{"compound": "wurtzite InN", "space_group": "P6₃mc", "measured": "nanoindentation hardness = 8.8 GPa (295 K, nanoindentation on the basal faces), Debye temperature = 660 K (calorimetric, fit over narrow temperature range, heat capacity Debye fit); InN (P63mc): C44 = 55 GPa (film, grazing-incidence inelastic x-ray scattering)", "method": "LDA", "elastic stiffness constant C44 [GPa]": 49.20, "Poisson's ratio (Hill)": 0.332, "theoretical Vickers hardness (Hv, empirical model) [GPa]": 8.355, "longitudinal acoustic velocity (polycrystalline average) [km s⁻¹]": 5.569, "shear sound speed (polycrystalline) [km s⁻¹]": 2.796, "Debye temperature ΘD from the average sound velocity [K]": 377.6}
{"compound": "HfW4C5", "space_group": "R-3m", "method": "PET-OMat-S (machine-learned potential)", "elastic stiffness constant C44 [GPa]": 199.7}
{"compound": "TaRu₂Co₃", "space_group": "P3m1", "method": "MACE-MPA-0 (machine-learned potential)", "elastic stiffness constant C44 [GPa]": 52.37}
{"compound": "AgCu₂AuSn₂", "space_group": "I4mm", "method": "PET-MAD-S 1.6 (machine-learned potential)", "elastic stiffness constant C44 [GPa]": 22.94}
{"compound": "CuAu-type In₀.₅Ga₀.₅As", "method": "PET-MAD-S 1.6 (machine-learned potential)", "elastic stiffness constant C44 [GPa]": 42.36, "Poisson's ratio (Hill)": 0.268, "theoretical Vickers hardness (Hv, empirical model) [GPa]": 4.824, "longitudinal acoustic velocity (polycrystalline average) [km s⁻¹]": 4.308, "shear sound speed (polycrystalline) [km s⁻¹]": 2.426, "Debye temperature ΘD from the average sound velocity [K]": 272.8}
{"compound": "InAl₅N₅Sb", "space_group": "P3m1", "method": "MACE-MPA-0 (machine-learned potential)", "elastic stiffness constant C44 [GPa]": 24.08}
{"compound": "Ga₃Al₃As₅Bi", "space_group": "P3m1", "method": "PET-OMat-S (machine-learned potential)", "elastic stiffness constant C44 [GPa]": 30.21, "Poisson's ratio (Hill)": 0.258, "longitudinal acoustic velocity (polycrystalline average) [km s⁻¹]": 4.540, "shear sound speed (polycrystalline) [km s⁻¹]": 2.593, "Debye temperature ΘD from the average sound velocity [K]": 292.7}
{"compound": "NiClI", "space_group": "R3m", "method": "PET-OMat-S+D3(BJ) (machine-learned potential)", "elastic stiffness constant C44 [GPa]": 11.98}
{"compound": "MgCdSe2", "space_group": "I-42d", "method": "SevenNet-l3i5+D3(BJ) (machine-learned potential)", "elastic stiffness constant C44 [GPa]": 21.04}
{"compound": "KGeI₂Br", "space_group": "P4/mmm", "method": "SevenNet-0 (machine-learned potential)", "elastic stiffness constant C44 [GPa]": 6.77, "Poisson's ratio (Hill)": 0.277, "longitudinal acoustic velocity (polycrystalline average) [km s⁻¹]": 2.870, "shear sound speed (polycrystalline) [km s⁻¹]": 1.595, "Debye temperature ΘD from the average sound velocity [K]": 156.3}
{"compound": "alpha-Cr", "measured": "C44 = 99 GPa (bcc, 298 K), Poisson's ratio = 0.21 (isotropic), longitudinal speed of sound = 6.65 km/s (isotropic), transverse speed of sound = 4.03 km/s (polycrystal, 293 K), Debye temperature = 630 K (calorimetric, low-temperature limit)", "method": "GGA-PBEsol", "remark": "doubtful", "elastic stiffness constant C44 [GPa]": 106.4, "Poisson's ratio (Hill)": 0.296, "longitudinal acoustic velocity (polycrystalline average) [km s⁻¹]": 7.713, "shear sound speed (polycrystalline) [km s⁻¹]": 4.154, "Debye temperature ΘD from the average sound velocity [K]": 617.3}
{"compound": "rock-salt TiC", "space_group": "Fm3̄m", "measured": "C44 = 178 GPa (halite, single crystal), Poisson's ratio = 0.182 (rock salt), longitudinal speed of sound = 10.09 km/s (ceramic, 96% dense, pulse-echo ultrasonic), transverse speed of sound = 6.1 km/s (ceramic, 96% dense, pulse-echo ultrasonic), Debye temperature = 923 K", "method": "GGA-PBEsol", "elastic stiffness constant C44 [GPa]": 171.0, "Poisson's ratio (Hill)": 0.214, "longitudinal acoustic velocity (polycrystalline average) [km s⁻¹]": 10.15, "shear sound speed (polycrystalline) [km s⁻¹]": 6.119, "Debye temperature ΘD from the average sound velocity [K]": 938.1}